Simulation summary

PbCdS2 (P3m1) by HSE06@PBE => calculated smallest direct gap 2.546 eV
tetragonal ordered ZnS0.5Se0.5 (P-4m2, No. 115), +0.75% biaxial strain in the (110) plane by GLLB-SC => hole mass (harmonic mean over directions) 0.358 m_e
tetragonal LaYAl2O6 (I-42m, No. 121) by DFT (r2SCAN) => calculated smallest direct gap 4.191 eV
tetragonal ordered Zr0.5Ti0.5Se2 (P4/mmm, No. 123) by DFT (PBEsol) => volume 21.7 Å³/atom; vs measured: Zr0.5Ti0.5Se2 (P2/m): volume 23.13 Å³/atom (diffraction)
hexagonal InAlO3 (P63/mmc, No. 194), +1% uniaxial strain along [0001], other dimensions held by DFT (PBEsol) (remark: without LO-TO splitting) => highest zone-center phonon frequency 738 cm-1
trigonal Hg3Zn3S5Se (P3m1, No. 156), +1% biaxial strain in the (0001) plane by WC => calculated band gap 0.00 eV
Nb2WMoS8 (Pmm2), +2% biaxial strain in the (010) plane by r2SCAN+rVV10 => density of states within about 0.4 eV of the Fermi level 0.361 states/eV per atom, energy relative to the unstrained cell 12.20 meV/atom, mean in-plane stress, positive in tension 5.205 GPa
trigonal Co10NiAg (P3m1, No. 156) by DFT (PBE) => net magnetic moment 1.45 μB/atom
tetragonal RuCoAl2 (P4/mmm, No. 123) by DFT (PBE) => volume 12.7 Å³/atom
trigonal VSnS4 (P-3m1, No. 164) by DFT (PBE) (remark: doubtful) => density of states within about 0.2 eV of the Fermi level 0.317 states/eV per atom, spin polarisation near the Fermi level 88.88 %
orthorhombic In2GaP3 (Imm2, No. 44) by DFT (PBEsol) => longest distance from P to its first shell of neighbours 2.545 Å
hexagonal V2TaMoP4 (P-6m2, No. 187) by MACE-MPA-0 (machine-learned potential) => lowest optical phonon at the zone centre (negative if imaginary) 57.83 cm⁻¹
trigonal TaMo2ReS8 (P3m1, No. 156) by PBE+D3(BJ) => volume 17.5 Å³/atom
Sr2InVS6 (Pmm2), at 4 GPa by PET-OMAD-S (machine-learned potential) => volume 22.1 Å³/atom
monoclinic SnMoS4 (P2/m, No. 10) by DFT (r2SCAN) => density of states within about 0.2 eV of the Fermi level 0.381 states/eV per atom
indium(II) telluride, ultrathin sheet by hybrid DFT (HSE06) => electron affinity 3.78 eV